PrAuBi2 [P4/nmm]
functional: the free ion's multiplets
effective paramagnetic moment μ_eff of the isolated f-electron ion at 300 K: 3.6 μ_B

orthorhombic Sc4Ni3Be3Si2 [Amm2, No. 38]
functional: PBE
magnetization M: 0.00 Bohr magnetons per atom

monoclinic Th2SiO6 [C2/c, No. 15]
functional: HSE06
theoretical smallest direct gap: 6.18 eV

monoclinic CsLa2CuSe6 [C2/m, No. 12]
functional: r²SCAN+rVV10
theoretical band gap: 0.75 eV

C15 Laves phase BaPd2 [Fd-3m], element: H
functional: PBE
mean binding energy of hydrogen in the interstices: 0.23 eV atom⁻¹
relative volume change on filling with hydrogen: 5.7 %
energy above competing phases after full H insertion: -4 meV/atom
volume increase per H atom: 7.5 Å³
average binding energy Eb of the hydrogen filling the structure: 0.23 eV

ThC2Cl2 [Pmmn]
functional: r²SCAN+rVV10
mass density: 5.23 g cm⁻³
E_compound − E_competing phases: 429 meV/atom
E_coh: 5.91 eV atom⁻¹

Zn3Al2CrO8 [C2/m]
functional: r²SCAN+U
E_f: -2.40 eV atom⁻¹

hexagonal LaIrIn [P-62m, No. 189]
functional: r2SCAN
bulk modulus K: 102 GPa

triclinic MgFeMo2O8 [P1, No. 1]
functional: r²SCAN+U
E_f: -2.09 eV atom⁻¹

NaTaF6 [Fm-3m]
functional: HSE06
theoretical smallest direct gap: 8.68 eV

orthorhombic OsTa4VO3 [Amm2, No. 38]
functional: PBE
V/N: 13.6 Å³/atom

trigonal IrMo2Te4I3 [P312, No. 149]
functional: r²SCAN+D4
V/N: 30.0 Å³/atom

rhombohedral LuMnNi3Cu [R3m, No. 160]
functional: r2SCAN
V/N: 13.4 Å³/atom

orthorhombic HfSnO3 [Pnma, No. 62]
functional: r2SCAN
V/N: 14.2 Å³/atom

tetragonal CdZnGeS4 [I-4, No. 82]
functional: HSE06
V/N: 23.6 Å³/atom

orthorhombic MnFe2O4 [Imma, No. 74], double counting: following, kelvin: 600
functional: PBEsol+DMFT at 600 K, paramagnetic
Eg (DMFT, paramagnetic): 4.5 eV
largest long-lived local moment along one axis in paramagnetic DMFT: 4.8 μ_B
largest single-axis instantaneous local moment from dynamical mean-field theory: 4.80 μ_B
experiment: MnFe2O4 (Fd-3m): band gap 1.5 eV (nanostructure, 6 nm, diffuse reflectance)

hexagonal LaAuSn [P-62m, No. 189]
functional: r2SCAN
mass density: 9.70 g cm⁻³
E_coh: 4.37 eV atom⁻¹
Fermi-level density of states: 0.506 per eV per atom

Na2BaMn(PO4)2 [P-3m1]
functional: r²SCAN+U
E_f: -2.71 eV atom⁻¹

orthorhombic Rh2Se3 [Pbcn, No. 60]
functional: r²SCAN+rVV10
magnetization M: 0.00 Bohr magnetons per atom

rhombohedral Ba3Y4O9 [R3, No. 146]
functional: r2SCAN
mass density: 5.55 g cm⁻³
E_coh: 6.48 eV atom⁻¹

tetragonal Rb2Ca9Se9 [I4/mmm, No. 139]
functional: r2SCAN
theoretical band gap: 0.00 eV

U2C3N [C2/m]
functional: r2SCAN
V/N: 12.9 Å³/atom

tetragonal Cu2FeRuS4 [I-42m, No. 121]
functional: r2SCAN
magnetization M: 0.00 Bohr magnetons per atom

ErTiGe [P4/nmm]
functional: PBE
E_f: -0.70 eV atom⁻¹

clinopyroxene LiFeSi2O6 [C2/c, No. 15]
functional: HSE06
magnetization M: 0.00 Bohr magnetons per atom

BeV4N5 [R3m]
functional: r2SCAN
remark: the magnetic order is undecided
magnetization M: 0.08 Bohr magnetons per atom

monoclinic RbNaSn2 [P2_1/c, No. 14]
functional: HSE06
theoretical band gap: 1.11 eV

rhombohedral CsLaS2 [R-3m, No. 166]
functional: r²SCAN+rVV10
mass density: 4.32 g cm⁻³
E_compound − E_competing phases: -128 meV/atom
E_coh: 4.98 eV atom⁻¹

cubic YGe3 [Pm-3m, No. 221]
functional: r2SCAN
V/N: 19.9 Å³/atom

cubic MgFeCoGa [F-43m, No. 216]
functional: the learned potential PET-OMATPES, at its own relaxed structure and not DFT's
mean atomic volume of the MLFF-optimized structure: 13.22 Å³/atom
formation energy from a machine learning potential at its own optimized geometries: 0.015 eV atom⁻¹
MLIP energy above competing phases (MLIP-relaxed structures): 217 meV/atom

triclinic TlSbSe2 [P-1, No. 2]
functional: r²SCAN+rVV10
mass density: 6.91 g cm⁻³
E_coh: 3.02 eV atom⁻¹

monoclinic PbLaO2(NO3) [Cm, No. 8]
functional: vdW-DF-cx
mass density: 6.06 g cm⁻³
E_compound − E_competing phases: 43 meV/atom